rhombohedral BaTiO3 (+4.5% shear deformation between [0001] and [11-20]) was studied in GW (G0W0@LDA), where its theoretical band gap equals 4.02 eV. As measured, unstrained BaTiO3 (tetragonal, P4mm) has a band gap of 3.2 eV (approximate).
CoTi (space group P-3m1) (on the lattice of CoAl) was studied in rVV10, where its magnetic moment equals 0.66 μB per atom.
An atomically thin sheet of Hg6Si2O7 (uniaxial ε = +2.4% along the shortest lattice translation) was studied in DFT (PBE), where its ionization energy equals 5.60 eV.
Within GFN1-xTB (tight binding), rock-salt PbSe (space group Fm-3m) is found to have a longitudinal speed of sound in a polycrystal of 4.196 km/s, a transverse speed of sound in a polycrystal of 2.296 km/s and an elastic Debye temperature of 257.3 K. When it is measured, the longitudinal speed of sound is 3220 m/s, or 3.22 km/s (NaCl type), the transverse speed of sound is 1.75 km/s (300 K, ultrasonic pulse-echo) and the Debye temperature is 141 K (rock-salt).
ScGaO3 (space group C2/m) was studied in RPBE (remark: doubtful), where its hole mass (harmonic mean over directions) equals 1.562 m_e.
Within DFT (PBEsol), AuMn2FeO4 (space group Pmmm) is found to have a magnetic moment of 1.35 μB per atom.
Within r2SCAN+rVV10, ZnCdAl4Se8 (space group C2) is found to have a theoretical band gap of 2.69 eV.
Within DFT (PBE), Fe2Co3Ni3 (space group P-4m2) (biaxial ε∥ = +2.25%, (001) plane) is found to have a magnetic moment of 1.52 μB per atom.
An atomically thin sheet of ordered InSe0.5S0.5 was studied in DFT-LDA (remark: doubtful), where its ionization energy equals 6.37 eV.
Within r2SCAN meta-GGA, Cu2Al3 (space group P-3m1) (+0.8% biaxial strain in the (0001) plane) is found to have a lowest optical phonon at the zone centre (negative if imaginary) of 122.7 cm⁻¹.
An atomically thin sheet of ordered Hf0.5Zr0.5Se2 was studied in PBE0@PBE, where its ionization energy equals 6.22 eV.
ZnTe (space group F-43m) (+0.5% biaxial strain in the (001) plane) was studied in DFT (PBEsol), where its energy relative to the unstrained cell equals 0.175 meV/atom and its mean in-plane stress, positive in tension equals 0.332 GPa.
A sheet of NbMoS4 was studied in DFT (PBE), where its ionization energy equals 5.89 eV.
ordered Ga0.5In0.5N (space group R-3m) was studied in DFT (PBEsol) (remark: without LO-TO splitting), where its highest zone-center phonon equals 562 cm⁻¹.
Within DFT (PBEsol), Li4SrSe2I2 (space group P4/mmm) is found to have an electron effective mass of 0.55 electron masses.
Within DFT (PBE), MoVTe4 (space group P-6m2) is found to have a density of states within about 0.2 eV of the Fermi level of 0.249 states/eV per atom, a spin polarisation near the Fermi level of -28.41 % and a largest spin moment on one atom of 0.875 μB.
Within TPSS, Y2O3 (space group P-421c) (+2.4% biaxial strain in the (110) plane, other dimensions held) is found to have a theoretical smallest direct gap of 3.733 eV. Experiment gives unstrained Y2O3 (Ia-3) a band gap of 5.6 eV (approximate value).
TlHF2 (space group P4/mmm) (constrained to the InHF2 lattice) was studied in DFT (PBE), where its density of states within about 0.2 eV of the Fermi level equals 0.073 states/eV per atom.
Ag3Sb (space group P-6m2) (biaxial ε∥ = +2%, (0001) plane) was studied in DFT (PBEsol), where its energy relative to the unstrained cell equals 4.847 meV/atom and its mean in-plane stress, positive in tension equals 2.095 GPa.
Within PBE+U, Tl4TiCrO6 (space group C2/c) is found to have a largest spin moment on one atom of 2.980 μB.
AgCu2Sn (space group F-43m) (constrained to the AgCu2Ga lattice) was studied in DFT (PBEsol), where its mean distance to the nearest neighbour equals 2.602 Å and its mean distance from the Sn site to its 8 nearest neighbours equals 2.602 Å.
Within DFT (PBEsol), Ag2Ga2TeSe3 (space group Fmm2) is found to have a density of 5.837 g/cm³, a mean distance to the nearest neighbour of 2.505 Å, a lattice constant a of 7.999 Å, a lattice constant b of 8.208 Å, a lattice constant c of 12.47 Å and a mean distance from the Ga site to its 4 nearest neighbours of 2.497 Å.
Within DFT (PBE), MgCdCo4O6 (space group P3m1) (biaxial ε∥ = +2.25%, (0001) plane) is found to have a volume of 12.9 Å³ per atom.
Within DFT (PBE), body-centered cubic Mo is found to have an elastic constant C44 of 103.3 GPa, a Poisson's ratio (Hill average) of 0.301, a longitudinal speed of sound in a polycrystal of 6.499 km/s, a transverse speed of sound in a polycrystal of 3.469 km/s and an elastic Debye temperature of 459.6 K. As measured, it has a C44 of 110 GPa (bcc), a Poisson's ratio of 0.31 (polycrystal, 295 K), a longitudinal speed of sound of 6.25 km/s (polycrystal, 295 K), a transverse speed of sound of 3350 m/s, or 3.35 km/s (298 K) and a Debye temperature of 460 K (calorimetric, natural isotopic composition).
Li3PS4 (space group I-42m) (+2% uniaxial strain along [110], other dimensions held) was studied in DFT (PBEsol) (remark: doubtful), where its electron effective mass equals 1.17 electron masses.
Within LDA (VWN), InCu3O2 (space group R-3m) (under 2.5 GPa) is found to have a density of states within about 0.2 eV of the Fermi level of 0.090 states/eV per atom.
Within DFT (PBEsol), CaPbTi2O6 (space group P4mm) (+2.4% axial strain in the [110] direction) is found to have a hole mass (harmonic mean over directions) of 0.904 m_e, an energy relative to the unstrained cell of 4.510 meV/atom and a uniaxial stress, positive in tension of 5.194 GPa.
Within DFT (PBEsol), Zr4AlPb (space group P-6m2) is found to have a theoretical band gap of 0.00 eV.
HfZr2SiO8 (space group Amm2) was studied in DFT (PBEsol), where its electron effective mass equals 0.78 electron masses.
Ag11CuSn4 (space group Fmm2) was studied in PET-OMAD-S (machine-learned potential), where its shear modulus (Hill average) equals 26.52 GPa, its Young's modulus (Hill average) equals 72.66 GPa, its Poisson's ratio (Hill average) equals 0.370, its longitudinal speed of sound in a polycrystal equals 3.569 km/s, its transverse speed of sound in a polycrystal equals 1.623 km/s and its elastic Debye temperature equals 208.7 K.
In4Te2SeS (space group P3m1) (P3m1 order with 25% unlike pairs) was studied in PBE+D3(BJ), where its volume equals 31.2 Å³ per atom.
ordered Mg0.5Cd0.5Te (space group P-4m2) (+2.4% axial strain in the [001] direction) was studied in PBE+D3(BJ) (remark: without LO-TO splitting), where its highest zone-center phonon equals 278 cm⁻¹.